Simulation summary

Crystal; Symmetry; System; experiment; Theory; Remark; V/N [Å3/atom]
GeBi4STe6; P-3m1, No. 164; -; -; rVV10; -; 33
ZnMnLa6N2; I4/mmm, No. 139; biaxial ε∥ = +2.4%, (110) plane; -; r²SCAN; doubtful: the cell isn't fully relaxed; 26
CdAg2GeS4; I-4, No. 82; -; -; r²SCAN; -; 23
δ-gallium selenide; -; -; volume = 24.41 Å³/atom (diffraction); PET-OMat-S+D3(BJ) (machine-learned potential); -; 25
Ga5ZnNb2; Cmmm, No. 65; -; -; HSE; -; 16
Ti2W2C3; C2/m; -; -; MACE-MPA-0 (machine-learned potential); -; 11
Sr2N2Cl; C2/c, No. 15; biaxial ε∥ = -1%, (001) plane; -; HISS; -; 19
CdPt4Ba; F-43m, No. 216; biaxial ε∥ = +2%, (001) plane; -; r2SCAN+SOC; -; 20
Al3Fe2Mn; P4/mmm, No. 123; -; -; r²SCAN; -; 12
PbPdTi; F-43m, No. 216; -; -; r²SCAN; -; 21
ZnBaOSe; P3m1, No. 156; -; -; LDA; -; 22
ReTaS2Se2; P3m1, No. 156; -; -; rVV10; -; 21
CuKS; Cmcm, No. 63; -; -; HSE03; -; 32
Ga3In2BAs6; Pmm2, No. 25; -; -; vdW-DF3-opt2; -; 23
InAl3P2Sb2; C2; -; -; LDA; -; 25
Ag3H2F; Immm, No. 71; 1.5 GPa; -; GGA-PBEsol; -; 11
CdPb2S3; Immm, No. 71; biaxial ε∥ = +3%, (001) plane; -; r²SCAN; -; 25
Cu2ZnSnS4; I-42m; +2.25% uniaxial strain along [100]; unstrained Cu2ZnSnS4 (I-4): volume = 20.02 Å³/atom (293 K, diffraction); r2SCAN+D3(BJ)-ATM; -; 20
gamma-copper(I) bromide; F-43m, No. 216; -; volume = 23.09 Å³/atom (diffraction); LAK; -; 24
Ti5Te; Cmmm, No. 65; 8 GPa; -; GGA-PBEsol; -; 16
MgHgGe2As4; I-4; +2.4% uniaxial strain along [001]; -; HSE; -; 25
PdPtZr6; Pm-3, No. 200; -; -; EAM (force field); -; 22
TaRh2Al; P4/mmm; -; -; GGA-PBEsol; -; 14
BiSbSeTe2; P2/m; -; -; LDA; -; 30